Calculated properties

Calculations on holes in tetragonal ordered MgTe0.5Se0.5 in I-42d with r2SCAN with spin–orbit coupling yield a Seebeck coefficient (1e+18 cm⁻³ doping, 600 K) of 697 μV K⁻¹, a Seebeck coefficient (1e+19 cm⁻³ doping, 600 K) of 500 μV K⁻¹, a Seebeck coefficient (1e+20 cm⁻³ doping, 600 K) of 308 μV K⁻¹ and a Seebeck coefficient (1e+21 cm⁻³ doping, 600 K) of 138 μV K⁻¹.
Calculations on monoclinic La2CoInO6 in P21/c with r2SCAN+U yield a first moment of the normalized lanthanum partial phonon density of states of 132 cm^-1, a first moment of the normalized cobalt partial phonon density of states of 320 cm^-1, a first moment of the normalized indium partial phonon density of states of 192 cm^-1 and a first moment of the normalized oxygen partial phonon density of states of 400 cm^-1.
Calculations on monoclinic La3BiO3 in C2/m with DFT-r2SCAN yield a band center of the strongest IR absorption of 281 cm^-1, an IIR of the strongest band of 2294 km/mol, a summed IR intensity ΣI_IR of 8084 km/mol and a highest polar LO phonon frequency of 509 cm^-1.
Calculations on trigonal BaTaAsO6 in P312 with DFT-r2SCAN yield a Fröhlich coupling constant α for electrons of 3.01, an e⁻ polaron binding energy of 169 meV, an electron polaron effective mass of 1.3 m0, a Frohlich coupling strength for holes of 4.51, a stabilisation energy of the hole polaron of 274 meV and a hole polaron effective mass of 6.4 m0.
With r2SCAN+U, we obtain for Ni2ScSbO6 in R3 (at 300 K) a κL of 14 W/(m·K), a kL (no isotope scattering) of 14 W/(m·K), a lattice thermal conductivity κL for 100 nm grains of 7.2 W/(m·K), a lattice contribution to the thermal diffusivity of 4.9 mm²/s, a ρc_v of 2.89 MJ/(m³ K) and a heat-capacity-weighted anharmonic phonon linewidth as a percentage of frequency of 1.3.
With r2SCAN+U, we obtain for trigonal KCr(SO4)2 in P-3 (evaluated at temperature T = 300 K) a lattice thermal conductivity (κl) along [100] of 3.0 W/(m·K), a κL,b of 3.0 W/(m·K) and a lattice thermal conductivity κl in the c direction of 0.68 W/(m·K).
With HSE06 with spin–orbit coupling, we obtain for electrons in tetragonal LaYZn2As2O2 in P4mm a peak relaxation-time-normalized power factor at room temperature with S at least 100 μV K⁻¹ in absolute value of 7.3 ×10¹⁰ W/(m K² s).
Calculations on AlSbO4 in I41md with DFT-r2SCAN yield an average LO phonon energy of 87 meV.
Calculations on HgBeSe2 in Pna21 with DFT-r2SCAN yield a dE_g/dT due to thermal expansion at room temperature of -0.06 meV/K, a lattice expansion contribution to the zero-point renormalization of the band gap of -18 meV and a ΔEg(300 K) from thermal expansion (incl. zero-point) of -28 meV.
With r2SCAN+rVV10, we obtain for monoclinic ZnWO4 in C2/c (evaluated at temperature T = 600 K) a median mean free path of heat-carrying phonons of 11 nm, a κ-weighted median phonon speed of 2.4 km s⁻¹ and a κ-weighted median phonon relaxation time of 4.7 ps.
With r2SCAN+U, we obtain for rhombohedral Mn3CrO6 in R-3 (remark: without LO-TO splitting) a highest-frequency Γ mode without LO–TO splitting of 657 cm^-1.
With DFT-r2SCAN, we obtain for CaPtGeO6 in P-31c (at 300 K) a lattice thermal conductivity (κl) along [100] of 12 W/(m·K), a κL,b of 12 W/(m·K) and a lattice thermal conductivity κl in the c direction of 3.9 W/(m·K).
Calculations on cubic LiMg2Ga in Fm-3m with r2SCAN with spin–orbit coupling (remark: The undoped crystal's own electrons and holes change the coefficient by 10 μV/K or more up to 10²¹ per cm³ at 300 K, up to 10²¹ at 600 K and up to 10²¹ at 900 K, and the second set's often at heavier doping and lower temperature too. Those values, of which some even have their sign reversed, hang on the overlap, and on giving electrons and holes the same relaxation time. r2SCAN can close a real gap. HSE06 gives these bands no gap) yield a Seebeck coefficient α at room temperature without doping of -1 μV K⁻¹, a Seebeck coefficient α at 600 K without doping of -2 μV K⁻¹ and a Seebeck coefficient α at 900 K without doping of -3 μV K⁻¹.
Calculations on holes in GaTeCl in Pnnm with r2SCAN with spin–orbit coupling yield a Seebeck coefficient (1e+18 cm⁻³ doping, 600 K) of 555 μV K⁻¹, a Seebeck coefficient (1e+19 cm⁻³ doping, 600 K) of 359 μV K⁻¹, a Seebeck coefficient (1e+20 cm⁻³ doping, 600 K) of 183 μV K⁻¹ and a Seebeck coefficient (1e+21 cm⁻³ doping, 600 K) of 77 μV K⁻¹.
Calculations on the Pd 3d core level of orthorhombic Pd3S in Cmcm (reference: palladium, in space group 225) with DFT-r2SCAN yield an electron binding energy with the Fermi level taken as zero of 335.71 eV, a core-level shift of 0.63 eV, an initial-state CLS of 0.09 eV and a final-state screening contribution to the chemical shift of 0.54 eV.
With DFT-r2SCAN, we obtain for monoclinic PrTaO4 in P21/c (evaluated at temperature T = 300 K) a phonon frequency below which 50% of the heat is carried of 65 cm^-1 and a phonon frequency below which 90% of the heat is carried of 259 cm^-1.
With r2SCAN+rVV10, we obtain for tetragonal Sr4SnS5 in I4 (remark: without LO-TO splitting) a highest-frequency Γ mode without LO–TO splitting of 232 cm^-1.
As measured, KNbO3 (orthorhombic perovskite, Amm2) has a highest zone-centre phonon of 602 cm⁻¹ (ceramic, 300 K, Raman scattering). With DFT-r2SCAN, we obtain for KNbO3 in P4mm (remark: has imaginary modes; without LO-TO splitting) a highest-frequency Γ mode without LO–TO splitting of 618 cm^-1.
Calculations on tetragonal BeCdGe2P4 in I-4 with DFT-r2SCAN yield a highest linear electro-optical (Pockels) coefficient of 2.64 pm/V, a maximum electro-optic figure of merit n³r of 88.4 pm/V and a largest electro-optic n³r normalised to the permittivity along the field of 7.29 pm/V.
Calculations on tetragonal CaCu2F8 in I422 with r2SCAN with spin–orbit coupling (remark: The undoped crystal's own electrons and holes change the coefficient by 10 μV/K or more up to 10¹⁸ per cm³ at 900 K, and the second set's often at heavier doping and lower temperature too. Those values hang on the gap, and on giving electrons and holes the same relaxation time. r2SCAN usually makes a gap too narrow. HSE06 gives these bands a gap of 3.84 eV; The holes are so heavy that they may hop rather than move in bands, which the calculation assumes) yield an intrinsic Seebeck coefficient at 900 K with DOS scattering of -621 μV K⁻¹.
With DFT-r2SCAN, we obtain for monoclinic Ag2CuF6 in P21/c a one-dimensional rms displacement of Ag atoms at 298 K of 0.106 Å, a one-dimensional rms displacement of Cu atoms at 298 K of 0.098 Å and a one-dimensional rms displacement of F atoms at 298 K of 0.139 Å.
In the lab, Ga2Se3 (phase not stated) shows a thermal conductivity of 0.005 W/(cm K), or 0.5 W/(m K) (298 K, lattice part). Calculations on orthorhombic Ga2Se3 (evaluated at temperature T = 300 K) with r2SCAN+rVV10 yield a κL of 7.2 W/(m·K), a kL (no isotope scattering) of 7.4 W/(m·K), a lattice thermal conductivity κL for 100 nm grains of 4.6 W/(m·K), a lattice contribution to the thermal diffusivity of 4.6 mm²/s, a ρc_v of 1.58 MJ/(m³ K) and a heat-capacity-weighted anharmonic phonon linewidth as a percentage of frequency of 1.0.
With DFT-r2SCAN, we obtain for monoclinic RuPS in P21/c (evaluated at temperature T = 300 K) a κL along a in a single 100 nm grain of 18 W/(m·K), a single-grain lattice thermal conductivity κl (b axis, 100 nm grain) of 18 W/(m·K) and an intragrain lattice thermal conductivity along c for a grain size of 100 nm of 20 W/(m·K).
Calculations on tetragonal Ti2Ni2GaBi in I-42d (evaluated at temperature T = 300 K) with DFT-r2SCAN yield a phonon frequency at 50% of cumulative κ_lat (grain size 100 nm) of 70 cm^-1 and a phonon frequency at 90% of cumulative κ_lat (grain size 100 nm) of 144 cm^-1.